DFT results

| Formula | Space group | System | measured | Theory | Remark | Result |
|---|---|---|---|---|---|---|
| VTi2Si2C5 | P3m1 | - | - | AM05 | - | magnetic moment per atom 0.0 μ_B/atom |
| Nb2CS2 | R-3m | - | - | mBEEF | - | electronic density of states near the Fermi level (within about 0.2 eV) 0.311 states/eV per atom |
| beta-MoGe2 | I4/mmm | - | - | PBEsol+DMFT | - | largest lasting magnetic moment of any d shell in the paramagnetic regime 0.037 μ_B; largest unscreened (instantaneous) d-shell local moment 1.713 μ_B; quasi-particle mass in units of the bare band mass 1.070 |
| Ti | Pm-3n | - | Ti (P63/mmc): band gap = 0 eV (a metal, no gap) | SCAN+rVV10 | - | calculated bandgap energy 0.0 eV |
| ordered Ga0.625Al0.375As | Cm | - | - | PET-OMat-S (machine-learned potential) | - | atomic volume 24 Å^3/atom |
| C12H14MnN4O14 | P-1 | under an applied pressure of 1.5 GPa | - | rVV10 | - | magnetic moment per atom 0.1 μ_B/atom |
| In2WBr6 | Fm-3m | - | - | SCAN | doubtful: it includes the strain energy of another functional's geometry | enthalpy of formation -0.7 eV/atom |
| CrFeH | Pmma | +1.5% biaxial strain in the (100) plane | - | PET-MAD-S 1.6 (machine-learned potential) | - | atomic volume 8 Å^3/atom |
| Zr6AlGaP | P-6 | - | - | rev-vdW-DF2 | - | electronic density of states near the Fermi level (within about 0.2 eV) 0.983 states/eV per atom |
| Ba2Cu2STeF2 | P4mm | - | - | PET-MAD-S 1.6 (machine-learned potential) | - | bulk modulus K 57 GPa |
| AuGaSe2 | P-4m2 | - | - | r2SCAN+D4 | - | atomic volume 24 Å^3/atom |
| Au6NiBi | P4/mmm | - | - | HSE03 | - | electronic density of states near the Fermi level (within about 0.2 eV) 0.292 states/eV per atom; G_VRH 13.52 GPa; Young's modulus (Voigt–Reuss–Hill average) 39.10 GPa; C11 135.0 GPa; C12 114.7 GPa; C13 114.5 GPa |
| CaPdO3 | P63mc | - | - | PBEsol+DMFT | - | largest lasting magnetic moment of any d shell in the paramagnetic regime 0.010 μ_B; largest unscreened (instantaneous) d-shell local moment 1.104 μ_B |
| TiIrCo4 | F-43m | +1.2% strain applied along the [001] axis | - | MS-B86bl | doubtful | electronic density of states near the Fermi level (within about 0.2 eV) 0.923 states/eV per atom; electron spin polarization in an energy window around EF -49.20 %; largest local spin magnetic moment μ_spin 1.656 μ_B |
| Hf3V3GeSi2 | P-62m | - | - | DFT (LDA) | - | magnetic moment per atom 0.1 μ_B/atom |
| Ba3Mg2Cu2Bi4 | P-3m1 | - | - | DFT (LDA) | doubtful: the gap is so narrow that the bands may be crossed or inverted | calculated bandgap energy 0.1 eV |
| cubic GaN | - | - | Knoop hardness = 1830 kgf/mm² (zincblende); GaN (P63mc): Poisson's ratio = 0.23 (biaxial strain, survey of literature data, x-ray lattice strain), transverse speed of sound = 4.444 km/s (single crystal, average of measured single-crystal elastic constants), Debye temperature = 600 K (298 K); GaN (wurtzite, P63mc): longitudinal speed of sound = 8 km/s | vdW-DF3-opt2 | - | ν (Hill average) 0.259; Vickers hardness predicted by an empirical model 15.58 GPa; longitudinal wave speed cL in a polycrystal 7.264 km s⁻¹; polycrystalline transverse sound velocity 4.143 km s⁻¹; ΘD (elastic) 606.2 K |
| C32H22CuN8O4S4 | P1 | under an applied pressure of 2 GPa | - | rVV10 | - | calculated bandgap energy 0.2 eV |
| LaCmBr3Cl3 | P-6 | +3% strain applied along the [11-20] axis | - | optB86b-vdW+U | - | magnetic moment per atom 0.9 μ_B/atom |
| Sc2Pt6B | Fm-3m | - | - | DFT-PBEsol | doubtful: the cell is unstable against strain in DFT | C11 266.0 GPa; C12 198.7 GPa; C44 -75.32 GPa |
| SrLi2Ag | Cmcm | - | - | DFT-PBEsol | - | lowest zone-centre optic mode frequency (negative when imaginary) 44.06 cm^-1 |
| SrYMg4Co2 | Amm2 | - | - | mBEEF | doubtful: it includes the strain energy of another functional's geometry | enthalpy of formation 0.1 eV/atom |
| InAlAsSb | P4/mmm | fixed InGaAsSb cell | - | DFT-PBEsol | - | bulk modulus K 67 GPa |
| Ti2PtNiGe2 | R3m | - | - | MACE-MPA-0 (machine-learned potential) | without LO-TO splitting | highest optical phonon frequency at Γ 252 cm^-1 |
| C7H5As | Pc | - | - | optB88-vdW | doubtful | directional harmonic mean hole mass ⟨1/mh*⟩⁻¹ 2.120 m₀ |
| ZrNb4 | C2/m | - | - | DFT-PBEsol | - | electronic density of states near the Fermi level (within about 0.2 eV) 1.577 states/eV per atom |
| CoMoAs2 | P63/mmc | - | - | DFT-PBEsol | - | enthalpy of formation -0.3 eV/atom |
| ZrTi7Au2Ag2 | I4mm | ε_biax = +0.75% in the (001) plane | - | DFT (r2SCAN) | - | atomic volume 18 Å^3/atom |
| RuIr4Si5 | Cmmm | - | - | DFT-PBEsol | - | calculated bandgap energy 0.0 eV |
| Sc6SiTe4S | C2/m | - | - | r2SCAN+rVV10 | - | electronic density of states near the Fermi level (within about 0.4 eV) 0.498 states/eV per atom |
| RbGdSeS | P2/m | - | - | r2SCAN0 | - | magnetic moment per atom 1.8 μ_B/atom |
| Pb2MoO5 | I4mm | - | - | GW (G0W0@HSE06) | - | calculated minimum direct energy gap 4.359 eV |